Computed values

[DFT-PBE] InAlAsSb in Pmm2 (remark: doubtful: the gap is so narrow that the bands may be crossed or inverted): calculated E_gap = 0.1 eV
[optB88-vdW] Al2AsN in Cm, +1% (010) biaxial strain, out-of-plane dimension fixed: calculated E_gap = 0.0 eV
[DFT-HSE06] hexagonal diamond (carbon): calculated E_gap = 4.4 eV; vs measured: C (phase not stated): band gap = 5.47 eV (indirect)
[DFT (LDA)] 2H-gallium(III) antimonide (remark: doubtful: the gap is so narrow that the bands may be crossed or inverted): calculated E_gap = 0.1 eV; vs measured: GaSb (P63mc): band gap = 0.84 eV (nanostructure, monochromated valence EELS onset)
[DFT-PBEsol] PbMg2SSe2 in P-3m1: calculated E_gap = 0.9 eV
[HSE06@PBE] cubic BaZrO3 in Pm-3m: calculated E_gap = 5.1 eV; vs measured: band gap = 4.74 eV (cubic perovskite, UV-visible transmittance)
[MS2] ZrHfO4 in P21212: calculated E_gap = 4.7 eV
[DFT-PBE] Cs4GaNbBr12 in R-3m, +1% uniaxial strain along [1-100]: calculated E_gap = 0.4 eV
[TPSS] Pd2SeS3 in Pc, (001)-plane biaxial strain: +0.8%: calculated E_gap = 0.0 eV
[DFT-PBEsol] Mn2STe in R-3m, -1.2% [0001] uniaxial strain: calculated E_gap = 0.0 eV
[HSE06@PBE] α-cristobalite SiO2 in P41212: calculated E_gap = 7.3 eV; vs measured: SiO2 (quartz, P3121): band gap = 9.0 eV (approximate)
[DFT-PBEsol] BaCuZrO4 in I4mm, at a pressure of 4 GPa: calculated E_gap = 0.0 eV